Calculated properties

hexagonal KCuTe [P-6m2] | PBEsol | average volume per atom: 28 Å^3/atom [measured: KCuTe (P63/mmc): volume 28.57 Å³/atom (diffraction)]
monoclinic InAl$_{2}$P$_{3}$ [Cc] | MACE-MPA-0+D3(BJ) (machine-learned potential) | average volume per atom: 22 Å^3/atom
L12 Fe$_{3}$Ga [Pm-3m] | HSE06 | average volume per atom: 13 Å^3/atom [measured: volume 12.45 Å³/atom (diffraction)]
monoclinic HfTiVSe$_{6}$ [Cm] | r2SCAN+D3(BJ) | average volume per atom: 22 Å^3/atom
monoclinic KCuH$_{2}$ [C2/m] | PBEsol | average volume per atom: 15 Å^3/atom
orthorhombic MnCo$_{2}$Ni$_{4}$Pt [Fmm2] | r2SCAN | average volume per atom: 12 Å^3/atom
tetragonal yttrium dialuminide [I4$_{1}$/amd] | r2SCAN | average volume per atom: 20 Å^3/atom
tetragonal Y$_{4}$HfRh$_{5}$ [P4/mmm] | PBEsol | average volume per atom: 19 Å^3/atom
hexagonal Sr$_{2}$Zn$_{2}$GeSn [P-6m2] | MACE-MPA-0 (machine-learned potential) | average volume per atom: 27 Å^3/atom
rhombohedral Fe$_{3}$Ga$_{2}$ [R-3m] | r2SCAN | average volume per atom: 14 Å^3/atom
monoclinic Sc$_{6}$Ge$_{2}$PTe$_{3}$ [C2/m] | PBEsol | average volume per atom: 22 Å^3/atom
orthorhombic Hf$_{3}$Zr$_{5}$Au$_{8}$In$_{4}$ [Amm2] | PBEsol | average volume per atom: 20 Å^3/atom
Ti6N2O [P-31m] | r2SCAN | average volume per atom: 12 Å^3/atom
tetragonal Ta$_{3}$Mo$_{3}$C$_{4}$ [P4mm] | PBEsol | average volume per atom: 12 Å^3/atom
tetragonal Zn$_{3}$BN$_{3}$ [P4/mmm] | r2SCAN | average volume per atom: 10 Å^3/atom
Mg2ZnCdTeSe3 [Cm] | r2SCAN | average volume per atom: 28 Å^3/atom